DFT results

crystal; symmetry; system; measured; functional; remark; result
AlBN2; P-6m2; at 2 GPa; -; LDA (VWN); doubtful; mh* (harmonic average over directions) 1.850 m_e
AgLaOSe; P3m1; on the lattice of LaAgOTe; -; HSE06+D3(BJ); -; calculated energy gap 0.56 eV
tin platinum sulfide SnPtS4; P2/m; -; -; GW (G₀W₀@PBE); -; calculated energy gap 1.52 eV
gadolinium rhodium carbide GdRhC2; P4_1; -; -; PBE+U; -; highest spin magnetic moment among all atomic sites 6.890 μB
HfZrO4; I41/a; +1.6% uniaxial strain along [001]; -; PET-MAD-S 1.6 (machine-learned potential); -; V/N 11.3 A^3/atom
AlTaO4; Cmc21; -1.5% uniaxial strain along [001]; -; DFT (LDA); -; calculated energy gap 3.12 eV
Sc2InGaS6; Cm; -; -; DFT-PBEsol; -; "unit-cell parameter a 13.08 Å; b-axis length 3.746 Å; c 9.043 Å; ρ 3.676 g/cm^3; average nearest-neighbor distance 2.394 Å; β angle of the conventional unit cell 107.8 °"
K2CuBiCl6; Fm-3m; -; -; DFT-PBEsol; -; E_f -1.30 eV atom⁻¹
indium gallium aluminum phosphide InGa4AlP6; R3; -2% biaxial strain in the (0001) plane; -; DFT-PBEsol; -; static dielectric constant κ 12.1
Cu2CdPbTe4; I-42m; -; -; DFT-PBE; -; E_f -0.18 eV atom⁻¹
GeO6Si2; C222; -0.75% uniaxial strain along [001]; -; HSE06@PBE; -; calculated minimum direct band gap 6.626 eV
zirconium tungsten oxide ZrWO5; I4mm; -; -; DFT-r2SCAN; -; average electron effective mass 0.47 m_e
BiSb3Se4Te2; Pm; +1.5% biaxial strain in the (001) plane; -; PBE+D3; -; "E_strain 3.136 meV per atom; half-trace of the in-plane stress tensor (compression negative) 1.098 GPa"
thorium oxide ThO2; Fm-3m; +3.6% shear strain between [001] and [110]; -; DFT-r2SCAN; -; lowest optical phonon frequency at Γ (imaginary shown as negative) 257.6 1/cm
Al2NP; R3m; -3% biaxial strain in the (0001) plane; -; DFT-PBEsol; -; lowest optical phonon frequency at Γ (imaginary shown as negative) 143.8 1/cm
GeMoSi3Ti3; Pmm2; +1.6% biaxial strain in the (100) plane; -; DFT-PBEsol; -; V/N 14.7 A^3/atom
calcium cobalt fluoride CaCoF4; Cmmm; -; -; mBJ; -; calculated energy gap 6.02 eV
intermetallic MgScAgTl; F-43m; -; -; DFT (LDA); -; E_f -0.34 eV atom⁻¹
strontium tantalum tin oxide Sr2TaSnO6; P4/mmm; at 10 GPa; -; DFT-PBEsol; -; calculated energy gap 0.00 eV
Si2GeSn; R3m; -0.5% uniaxial strain along [11-20]; -; GFN1-xTB (tight binding); -; "E_strain 0.192 meV per atom; uniaxial stress (tension positive) -0.449 GPa"
Hg2SeTe6Zn5; Imm2; on the lattice of Cd5Hg2SeTe6; -; DFT-HSE06; -; calculated energy gap 0.74 eV
ordered Cd0.5Zn0.5S; P-3m1; -; -; rev-vdW-DF2; without LO-TO splitting; maximum zone-center phonon frequency (no LO-TO splitting) 307 1/cm
beta-ClCu; -; +2% uniaxial strain along [1-100]; unstrained ClCu (P63mc): volume = 21.25 Å³/atom (diffraction); DFT-PBE; -; V/N 20.2 A^3/atom
β-GaN; -; -; band gap = 3.24 eV (zincblende, 300 K, direct); AM05+SOC; -; calculated energy gap 1.82 eV
AsGa3P2; P3m1; -; -; PET-OMat-S (machine-learned potential); -; V/N 21.8 A^3/atom
TiCo2Al; P4/mmm; -; -; DFT-PBEsol; -; "electronic density of states near the Fermi level (within about 0.2 eV) 0.708 states/eV per atom; Fermi velocity averaged over the Fermi surface 2.823 10⁵ m/s"
GeO4Ti; F-43m; at 3 GPa; -; rigid-ion Morse (force field); -; V/N 21.4 A^3/atom
intermetallic Fe2CoPd; R-3m; -; -; PET-OMat-S (machine-learned potential); -; V/N 12.6 A^3/atom
Ba3ZrHf2O9; P4/mmm; -; -; DFT (LDA); -; calculated minimum direct band gap 3.430 eV
intermetallic Tm2Mn3Sn5; Cmc2_1; -; -; DFT-PBE; -; E_f -0.17 eV atom⁻¹
AsIn3Sb2; Cc; P1 order with 56% unlike pairs; -; DFT-PBE; -; V/N 34.1 A^3/atom
lanthanum iron silicide LaFeSi; P4/nmm; -; -; revPBE; -; V/N 20.6 A^3/atom